Ag7InO4 in C2/m, at 10 GPa by DFT (PBE) → volume 16.2 Å³ per atom
Au2Cl3 in R-3c by DFT-LDA → volume 21.4 Å³ per atom
AsCoLi in P4/nmm by SevenNet-l3i5 (machine-learned potential) → volume 14.4 Å³ per atom
ordered Hf0.5Ti0.5GeO4 in Pm, +2.4% uniaxial strain along [010] by DFT (PBEsol) → volume 17.0 Å³ per atom
AlAs6Y5 in P-6m2 by DFT (PBEsol) → volume 28.3 Å³ per atom
Se3SnTl2 in P-1 by DFT (PBEsol) → volume 29.3 Å³ per atom [expt.: Se3SnTl2 (Pnma): volume 29.10 Å³/atom (diffraction)]
BiLa2O6Ti in R3 by DFT (PBE) → volume 16.5 Å³ per atom
LaScAl2O6 in R3 by DFT (PBEsol) → volume 10.4 Å³ per atom
Ag3Al3AuSb in Pmm2 by PET-OMAD-S (machine-learned potential) → volume 18.1 Å³ per atom
CdCl4Pb in P4/mmm by optB88-vdW → volume 25.9 Å³ per atom
cubic GeTe in Fm-3m by DFT (PBEsol) → volume 25.6 Å³ per atom [expt.: volume 26.81 Å³/atom (diffraction)]
ordered Sn0.25Ge0.25Si0.5O2 in P3, at 2 GPa by MACE-MPA-0+D3(BJ) (machine-learned potential) → volume 17.3 Å³ per atom
Ni3RuSi8 in Cmmm, -0.5% biaxial strain in the (001) plane by DFT (PBEsol) → volume 13.4 Å³ per atom
Ni2Se3O8 in C2/c by PBE+U → volume 14.5 Å³ per atom
AlGa2N4Y in I-4, -1.6% uniaxial strain along [001] by r2SCAN meta-GGA → volume 12.6 Å³ per atom
B6LuMg2 in Cmmm by DFT (PBEsol) → volume 10.0 Å³ per atom
C2SiZr in P6_3mc by SevenNet-0 (machine-learned potential) → volume 13.2 Å³ per atom
Si2Sn in I4/mmm by GFN1-xTB (tight binding) → volume 16.7 Å³ per atom
CGa2S in R3m by PET-OMat-S (machine-learned potential) → volume 16.5 Å³ per atom
MnFeCo3Ni3 in P-4m2, at 12 GPa by MACE-MPA-0 (machine-learned potential) → volume 10.7 Å³ per atom
BaCaTi2O6 in Imm2, +1% biaxial strain in the (001) plane by DFT (PBEsol) → volume 12.4 Å³ per atom
LaMn2Si2 in I4/mmm, -3% biaxial strain in the (001) plane by DFT (PBEsol) → volume 16.1 Å³ per atom [expt.: unstrained LaMn2Si2 (I4/mmm): volume 18.03 Å³/atom (diffraction)]
As3Ga2In in R3 by MACE-MPA-0 (machine-learned potential) → volume 25.8 Å³ per atom
Ti3SiO4 in Imm2 by DFT (PBEsol) → volume 10.2 Å³ per atom
CGeSnTa in Pmm2 by DFT (PBE) → volume 20.0 Å³ per atom
PbFCl-type zirconium oxysulfide by DFT (PBE) → volume 13.9 Å³ per atom [expt.: ZrOS (P213): volume 15.40 Å³/atom (diffraction)]
B2Te5 in I4/m by DFT (PBEsol) → volume 25.4 Å³ per atom
fcc iron in Fm-3m by MACE-MPA-0 (machine-learned potential) (remark: not the ground state) → volume 10.3 Å³ per atom [expt.: volume 11.58 Å³/atom (diffraction)]
CN7Ta4Ti4 in Amm2 by DFT (PBEsol) → volume 10.0 Å³ per atom
ordered In0.2Ga0.8As0.4Sb0.6 in R3m, +2% biaxial strain in the (0001) plane by PET-OMat-S (machine-learned potential) → volume 29.6 Å³ per atom
BiGeSb3Te7 in P3m1 by DFT-LDA → volume 29.9 Å³ per atom
Lu2N2S2Zr in P-6m2 by r2SCAN meta-GGA → volume 17.9 Å³ per atom